With HSE12s, we obtain for a neutral P interstitial in Ca4GaP [P4/mmm] (24-atom cell) a density of states within about 0.4 eV of the Fermi level of 0.298 states/eV per atom. With r2SCAN meta-GGA, we obtain for BaPdS₂(110) [Cmcm] (17.0-Å-thick slab) a surface energy of 0.40 J/m2. With r2SCAN meta-GGA, we obtain for Hf₃Si₂(100) [P4/mbm] (7.0-Å-thick slab) a surface energy of 2.49 J/m2. Calculations on a neutral In antisite on the Ga site (site 2 of 2) in ScInGaN₃ [C2] (calculated in a cell of 36 atoms) with OFR2 yield a computed widest gap near the Fermi level of 1.968 eV and a computed gap between filled and empty levels of 1.968 eV. Calculations on a two-dimensional (2D) nanosheet of AgHS [Aem2] (thickness of 2 layers) with HISS yield a computed band gap of 2.92 eV. With GAM, we obtain for Ag₃Zn₆GaB₂O₁₂ [I222] (remark: doubtful: it includes the strain energy of another functional's geometry) an energy of mixing from AgZn2BO4 and AgZn2GaO4 in the I-42m structure of 12.02 meV/atom. Calculations on Fe replacing Pt (next to 8 Cr and 4 Pt) in Cr₅Pt₃ [Cmmm] (sublattice concentration 1/12) with DFT (PBEsol) (remark: doubtful) yield a substitution energy of 1.09 eV. With r2SCAN+D3(BJ), we obtain for a two-dimensional (2D) nanosheet of BiSeBr (bismuth selenobromide) [P3m1] (1 ML) (remark: doubtful) an ionization potential of 6.42 eV. With HSE06 hybrid DFT, we obtain for Ni substituting for Cu (next to 8 Au and 4 Zn) in Au4Cu3Zn [C2/m] (1 in 12) a density of states within about 0.4 eV of the Fermi level of 0.258 states/eV per atom. With r2SCAN meta-GGA, we obtain for Na₃AgAl₂B₂S₈ [C2] (remark: doubtful: the cell and its end members may not have kept one structure) an energy of mixing from Ag2AlBS4 and Na2AlBS4 in the I-4 structure of -0.429 meV/atom. Calculations on a neutral Te vacancy (site 2 of 2) in W2S3Te [P3m1] (36-atom cell, from the pure elements) with HSE06+D3(BJ) (remark: doubtful: it includes the strain energy of another functional's geometry) yield a formation energy of 2.37 eV. With PET-OMAD-S (machine-learned potential), we obtain for Nb₂CN(100) [Imm2] (8.9-Å-thick slab) a surface energy of 2.81 J/m2. With MS1, we obtain for Zr replacing Ti in TiAuAl₂ [P4/mmm] (12.5% Zr-doped) a density of states within about 0.4 eV of the Fermi level of 0.444 states/eV per atom. With r2SCAN+D3(BJ), we obtain for ZrTi₂SnSe₈ [C2/m] a formation energy of -1.10 eV/atom. Calculations on GdRu₂B₂(010) [Fddd] (4.4-Å-thick slab) with PET-OMat-S (machine-learned potential) yield a surface energy of 2.03 J/m2. With v2-sregTM, we obtain for a neutral Rh antisite on the Pd site in Y₃RhPd₂In₂Sn [Cm] (calculated in a cell of 27 atoms) a density of states within about 0.4 eV of the Fermi level of 0.656 states/eV per atom. With HSE06 hybrid DFT, we obtain for a neutral Zr antisite on the Pb site in Zr₅Pb₃Se [P6₃/mcm] (relative to the pure elements, supercell of 36 atoms) (remark: doubtful: it includes the strain energy of another functional's geometry) a formation energy of 1.78 eV. Calculations on RuPdGa2 [Fm-3m] with r2SCAN+SOC yield a density of states within about 0.4 eV of the Fermi level of 0.419 states/eV per atom. With HSEsol, we obtain for the (100) surface of Ga5N2P3 [Imm2] (3.6 Å film) an electron affinity of 3.36 eV. With r2SCAN meta-GGA, we obtain for BaCu₈P₄ [P1̄] a volume of 15.2 Å³/atom. In the lab, BaCu8P4 (I4/m) shows a volume of 15.49 Å³/atom (diffraction). Calculations on Pt₇SnSb₂(100) [I4/mmm] (7.9-Å-thick slab) with DFT (PBEsol) yield a computed band gap of 0.00 eV. Calculations on Al₃As₂Sb(101̄0) [P6₃mc] (3.6-Å-thick slab) with r2SCAN+rVV10 (remark: doubtful: it includes the strain energy of another functional's geometry) yield a surface energy of 0.64 J/m2. With DFT (PBEsol), we obtain for a neutral La antisite on the Ag site in La₅Ag₂Zn [I4/mcm] (relative to the pure elements, supercell of 32 atoms) a formation energy of 0.72 eV. Calculations on Y₂Cr₃FeCo₂C₂ [Fmmm] with r2SCAN meta-GGA (remark: not the ground state; doubtful) yield a bulk modulus of 133 GPa.